Calculated properties

Crystal  Space group  Case  Method  Remark  Result  experiment
In3GaAs4  R3m  on the lattice of In3GaP4  PET-OMat-S (machine-learned potential)  without LO-TO splitting  maximum zone-center phonon frequency (no LO-TO splitting) 272 1/cm  -
cubic VO2  Fm-3m, No. 225  at 6 GPa  GGA-PBEsol  -  lattice constant a 4.680 Å; theoretical density 5.376 g/cc; average nearest-neighbour interatomic distance 2.026 Å; average V-site bond length (8 nearest neighbors) 2.026 Å  VO2 (P21/c) at ambient pressure: density 4.65 g/cm³ (specific gravity)
trigonal Mg2HgZn3Te6  P3m1, No. 156  -  HSE06@PBE  -  calculated minimum direct band gap 1.348 eV  -
MnP-type FeAs  Pnma, No. 62  -  PBE+D2  -  highest spin magnetic moment among all atomic sites 0.986 Bohr magnetons  ordered moment 0.51 μB (MnP type, for Fe, double-helix order)
monoclinic Sr3TlMnO6  C2/c, No. 15  -  r²SCAN  -  net magnetic moment μ 0.4 μ_B/atom  -
InSc3SeTe5  -  atomically thin sheet  HSE03  -  calculated energy gap 0.0 eV  -
cubic RuRhAgAl  F-43m, No. 216  -  SevenNet-0 (machine-learned potential)  -  cell volume per atom 15 Å³ per atom  -
Ti2ReMoS8  P3m1  -  PBE+D3(BJ)  -  cell volume per atom 18 Å³ per atom  -
AsVSe4  P-6m2  -  MACE-MPA-0 (machine-learned potential)  doubtful: it includes the strain energy of another functional's geometry  ΔE_f -0.2 eV/atom  -
Sr2ZnBi2  Ibam  -1.2% uniaxial strain along [001]  PBE+D3  -  cell volume per atom 34 Å³ per atom  -
wurtzite AlSb  -  +1% biaxial strain in the (11-20) plane, other dimensions held  WC  -  strain energy 2.382 meV per atom; average in-plane stress (tensile positive) 1.248 GPa  -
HfTa2MoC4  R3m  -  GGA-PBEsol  -  cell volume per atom 11 Å³ per atom  -
monoclinic InGa3Al3N7  Cm, No. 8  -  GGA-PBEsol  doubtful  reciprocal of the direction-averaged inverse hole effective mass 0.618 m_e  -
rhombohedral Mg2PBr  R3m, No. 160  -3% biaxial strain in the (11-20) plane, other dimensions held  HSE06@PBE  -  calculated minimum direct band gap 1.099 eV  -
NiCu2Al3  Fmm2  -  PET-OMat-S (machine-learned potential)  -  lowest optical phonon frequency at Γ (imaginary shown as negative) 58.46 1/cm  -
HfZrS4  P-3m1  -  HSEsol  -  calculated minimum direct band gap 2.234 eV  -
cubic K3Sb  -  at 2 GPa  GGA-PBE  -  cell volume per atom 35 Å³ per atom  K3Sb (Fm-3m) at ambient pressure: volume 38.29 Å³/atom (diffraction)
orthorhombic W3MoS8  Imm2, No. 44  +1% biaxial strain in the (010) plane  r²SCAN  -  reciprocal of the direction-averaged inverse hole effective mass 0.596 m_e  -
orthorhombic In3GaTe3Se  Immm, No. 71  +0.8% uniaxial strain along [100]  r²SCAN  -  calculated energy gap 0.0 eV  -
GaAlN2  R3m  -  GGA-PBE  -  calculated minimum direct band gap 2.523 eV  -
tetragonal TiN  I4/mmm, No. 139  at 10 GPa  GGA-PBEsol  -  lattice constant a 2.940 Å; lattice parameter c 4.168 Å; theoretical density 5.705 g/cc; average nearest-neighbour interatomic distance 2.079 Å; average Ti-site bond length (6 nearest neighbors) 2.080 Å  TiN (face-centred cubic, Fm-3m) at ambient pressure: density 5.4 g/cm³ (298 K)
monoclinic Sr2ZrSnO6  C2/m, No. 12  -  r2SCAN+rVV10  -  conduction-band effective mass 0.50 m_e  -
monoclinic CdZnP2S6  C2, No. 5  +2% biaxial strain in the (001) plane  PBE+D3(BJ)  -  strain energy 6.422 meV per atom; average in-plane stress (tensile positive) 2.588 GPa  -
trigonal MoNb2N3  P-3m1, No. 164  -  GGA-PBEsol  -  cell volume per atom 10 Å³ per atom  -